Simulation summary

When ZnMgO<sub>2</sub> in R3m (+2.4% biaxial strain in the (10-10) plane) is calculated with HSE06, the theoretical minimum direct energy gap is 3.080 eV. In experiments on ZnMgO2 (alloy, P63mc), the band gap is 4.5 eV (film). When ZnNiRhSc in F-43m is calculated with HSE06, the C<sub>44</sub> is 75.13 GPa and the Poisson's ratio (Voigt–Reuss–Hill average) is 0.369.